Simulation summary

Pd3Sn4Sr2Zn (P-4m2, tetragonal) by DFT-r2SCAN => average volume per atom 23 Å3/atom
Ga4Ir2Sr3 (C2/m, monoclinic) by DFT-r2SCAN => average volume per atom 24 Å3/atom
Cl6DyRbSn (P312, trigonal) by r²SCAN+rVV10 => average volume per atom 33 Å3/atom
Pd3PtY4 (Pmm2, orthorhombic) by DFT-r2SCAN => average volume per atom 22 Å3/atom
NbNi14Si (P4/mmm) by DFT-r2SCAN => average volume per atom 11 Å3/atom
GaI6In2Y (R3, rhombohedral) by r²SCAN+rVV10 => average volume per atom 42 Å3/atom
MgTi3Zn6 (P21/m) by DFT-r2SCAN => average volume per atom 15 Å3/atom
Ti6CoPd5 (C2/m) by DFT-r2SCAN => average volume per atom 15 Å3/atom
Fe8Mn4Y (I4/mmm, tetragonal) by DFT-r2SCAN => average volume per atom 14 Å3/atom
BaRh2Sn (P63/mmc) by DFT-r2SCAN => average volume per atom 25 Å3/atom
Ca2Ni3Si2 (Pmma, orthorhombic) by DFT-r2SCAN => average volume per atom 17 Å3/atom
GaInMg (P-62m, hexagonal) by DFT-r2SCAN => average volume per atom 21 Å3/atom
BRh2RuY (P4/mmm, tetragonal) by DFT-r2SCAN => average volume per atom 15 Å3/atom
CdNa2PuS4 (P2/m, monoclinic) by DFT-r2SCAN => average volume per atom 22 Å3/atom
Se4SnY2 (Cmcm, orthorhombic) by r²SCAN+rVV10 => average volume per atom 27 Å3/atom
Ag2InSc2 (P4/mbm, tetragonal) by DFT-r2SCAN => average volume per atom 21 Å3/atom
Na2CeAcS4 (P2/m) by r²SCAN+rVV10 => average volume per atom 26 Å3/atom
K3O3SeV (P21/m, monoclinic) by DFT-r2SCAN => average volume per atom 22 Å3/atom
SrAg2P2 (I4/mmm) by DFT-r2SCAN => average volume per atom 20 Å3/atom
Nb5Se8 (C2/m) by DFT-r2SCAN => average volume per atom 22 Å3/atom
CsTlZnBr4 (P21/m) by r²SCAN+rVV10 => average volume per atom 34 Å3/atom
Ca3Ag8Zn (R3m) by DFT-r2SCAN => average volume per atom 21 Å3/atom
CsLiNpBr5 (P-1) by r²SCAN+rVV10 => average volume per atom 34 Å3/atom
BaCo2Ge2 (I4/mmm, tetragonal) by DFT-r2SCAN => average volume per atom 20 Å3/atom
Ba7Ir(BO3)6 (R-3) by DFT-r2SCAN => average volume per atom 15 Å3/atom
La3Ga2 (P4/mbm) by DFT-r2SCAN => average volume per atom 30 Å3/atom
Ga2Zr (I41/amd, tetragonal) by DFT-r2SCAN => average volume per atom 18 Å3/atom; vs experimental value: Ga2Zr (Cmmm): volume 17.69 Å³/atom (diffraction)
La4BiSbAs2 (P2/m) by r²SCAN+rVV10 => average volume per atom 32 Å3/atom
Sr2Ag2TeSF2 (P4mm) by DFT-r2SCAN => average volume per atom 21 Å3/atom
Li4Y3US8 (R-3m) by DFT-r2SCAN => average volume per atom 21 Å3/atom
CrCuNaSe3 (P21/m, monoclinic) by DFT-r2SCAN => average volume per atom 21 Å3/atom
La6Au2S (P21/c) by DFT-r2SCAN => average volume per atom 32 Å3/atom